Computed values

Within r2SCAN+rVV10, Ba2CdTe3 in Pnma is found to have an enthalpy of formation of -1.6 eV/atom.

Within r2SCAN, cubic perovskite AgZnF3 is found to have an elastic shear modulus of 31 GPa and a modulus of elasticity of 83 GPa.

MgPd in P4/mmm was studied in r2SCAN, where its cell volume per atom equals 16 A^3/atom. In experiments on MgPd (Pm-3m), the volume is 15.19 Å³/atom (diffraction).

CdGa7Al7PbAs16 in C2 was studied in HSE06, where its calculated energy gap equals 0.9 eV.

Within r2SCAN, Li11Ti24N36 in Cmmm is found to have an elastic shear modulus of 148 GPa and a modulus of elasticity of 362 GPa.

Within r2SCAN+rVV10, β-Mg3As2 is found to have a K0 of 60 GPa.

AlN in Pbam was studied in r2SCAN, where its enthalpy of formation equals -1.6 eV/atom. Measurements on AlN (wurtzite, P63mc) find a formation enthalpy of -1.65 eV/atom (300 K).

TiSnWO7 in P2_1/c was studied in r2SCAN+rVV10, where its calculated density equals 6.67 g/cc, its energy relative to competing phases equals 55 meV atom⁻¹ and its atomisation energy per atom equals 6.15 eV/atom.

Within r2SCAN, the (10-2) face of ordered Ba0.5Sr1.5Ge in P2_1/m is found to have a surface energy γ of 0.6 J m-2.

Within r2SCAN+rVV10, PbCu2HgTe4 in I-42m is found to have an enthalpy of formation of -0.1 eV/atom.

The (11-20) surface of Ca3V2O8 in R-3m was studied in r2SCAN+rVV10, where its surface energy γ equals 0.9 J m-2.

TaWSe4 in P-3m1 was studied in rVV10, where its net magnetic moment μ equals 0.0 μB per atom.